Computed values

B2 RuV (space group Pm-3m) / PBEsol / D(E) averaged from about 0.2 eV below to about 0.2 eV above E_F: 1.593 states/eV per atom / average Fermi velocity: 3.049 10⁵ m/s
Al2SbAs (space group P4/mmm) / WC / D(E) averaged from about 0.2 eV below to about 0.2 eV above E_F: 0.523 states/eV per atom / average Fermi velocity: 6.342 10⁵ m/s
ZnCa2Ba (space group P4/mmm) / HSE06 / D(E) averaged from about 0.2 eV below to about 0.2 eV above E_F: 0.836 states/eV per atom / average Fermi velocity: 3.612 10⁵ m/s / modulus of rigidity (Hill average): 10.52 GPa / VRH-averaged elastic modulus E: 25.99 GPa / stiffness matrix element C11: 34.11 GPa / stiffness matrix element C12: 2.74 GPa
PdMoGe (space group P-62m), lattice fixed to that of TiPdGe / PBEsol / D(E) averaged from about 0.2 eV below to about 0.2 eV above E_F: 0.880 states/eV per atom
AlY3Mg2 (space group P-3m1) / r2SCAN / D(E) averaged from about 0.2 eV below to about 0.2 eV above E_F: 0.870 states/eV per atom / intraband plasma frequency ω_p (isotropic average): 3.162 eV / in-plane Drude plasma frequency: 3.186 eV / intraband plasma frequency ω_p (E ∥ c): 3.111 eV / orientation-averaged ρλ product: 18.65 10⁻¹⁶ Ω m² / ρ_0λ within the basal plane: 18.80 10⁻¹⁶ Ω m²
SnBa4P (space group P4/mmm) / MS1 / D(E) averaged from about 0.2 eV below to about 0.2 eV above E_F: 0.596 states/eV per atom
Zr2N2Te (space group P63/mmc), at 10 GPa / PBEsol / D(E) averaged from about 0.2 eV below to about 0.2 eV above E_F: 0.098 states/eV per atom
La2Pd2SnAs (space group P-6m2), at 2 GPa / vdW-DF-cx / D(E) averaged from about 0.2 eV below to about 0.2 eV above E_F: 0.549 states/eV per atom
Ta4CP2N (space group P-3m1) / HSE12 / D(E) averaged from about 0.2 eV below to about 0.2 eV above E_F: 0.330 states/eV per atom
Nb2ZrCN2 (space group I4mm) / rMS-RPBEl / D(E) averaged from about 0.2 eV below to about 0.2 eV above E_F: 0.311 states/eV per atom
T′-lanthanum cuprate (space group I4/mmm) / BEEF-vdW / D(E) averaged from about 0.2 eV below to about 0.2 eV above E_F: 0.143 states/eV per atom
InAuNiPd (space group Pmmm) / WC / D(E) averaged from about 0.2 eV below to about 0.2 eV above E_F: 0.280 states/eV per atom
In (space group I4/mmm) / PBEsol / D(E) averaged from about 0.2 eV below to about 0.2 eV above E_F: 0.420 states/eV per atom / average Fermi velocity: 15.85 10⁵ m/s / intraband plasma frequency ω_p (isotropic average): 10.57 eV / in-plane Drude plasma frequency: 10.54 eV / intraband plasma frequency ω_p (E ∥ c): 10.61 eV / orientation-averaged ρλ product: 7.192 10⁻¹⁶ Ω m²; vs measured: plasma energy 10.9 eV (unrestricted Drude plus two-Lorentz fit)
L12 Ru3Nb (space group Pm-3m), -1% uniaxial strain parallel to [001] / LDA / D(E) averaged from about 0.2 eV below to about 0.2 eV above E_F: 1.038 states/eV per atom / average Fermi velocity: 5.094 10⁵ m/s / strain-induced change in total energy: 1.225 meV atom⁻¹ / uniaxial stress (tension positive): -2.796 GPa
MoTi (space group Cmme) / PBEsol / D(E) averaged from about 0.2 eV below to about 0.2 eV above E_F: 1.359 states/eV per atom / average Fermi velocity: 3.019 10⁵ m/s
Pd2YP2 (space group P4/mmm) / HSE03+SOC / D(E) averaged from about 0.2 eV below to about 0.2 eV above E_F: 0.360 states/eV per atom
SnCu3Ca2 (space group R-3m), lattice fixed to that of Ca2Pt3Sn / HISS+SOC / D(E) averaged from about 0.2 eV below to about 0.2 eV above E_F: 0.367 states/eV per atom
Ti3S2Se4 (space group P-3m1) / rVV10 / D(E) averaged from about 0.2 eV below to about 0.2 eV above E_F: 0.322 states/eV per atom / modulus of rigidity (Hill average): 24.34 GPa / VRH-averaged elastic modulus E: 60.73 GPa / stiffness matrix element C11: 113.4 GPa / stiffness matrix element C12: 27.26 GPa / stiffness matrix element C13: 17.28 GPa
Ni2PtCu3 (space group P3m1) / LDA / D(E) averaged from about 0.2 eV below to about 0.2 eV above E_F: 0.958 states/eV per atom / spin polarisation near the Fermi level: -52.65 % / largest local spin magnetic moment μ_spin: 0.430 Bohr magnetons
RuNi2Al3 (space group P4/mmm) / AM05 / D(E) averaged from about 0.2 eV below to about 0.2 eV above E_F: 0.379 states/eV per atom
SnGe3 (space group R-3m) / SOGGA / D(E) averaged from about 0.2 eV below to about 0.2 eV above E_F: 0.053 states/eV per atom
YNi2Al3 (space group P6/mmm), on the lattice of YPd2Al3 / r2SCAN / D(E) averaged from about 0.2 eV below to about 0.2 eV above E_F: 0.517 states/eV per atom / largest local spin magnetic moment μ_spin: 0.000 Bohr magnetons
NiPtCa2Ge2 (space group P-4m2) / AM05 / D(E) averaged from about 0.2 eV below to about 0.2 eV above E_F: 0.716 states/eV per atom
Ga3MgSr (space group I-4m2), lattice fixed to that of SrMgAl3 / LDA / D(E) averaged from about 0.2 eV below to about 0.2 eV above E_F: 0.270 states/eV per atom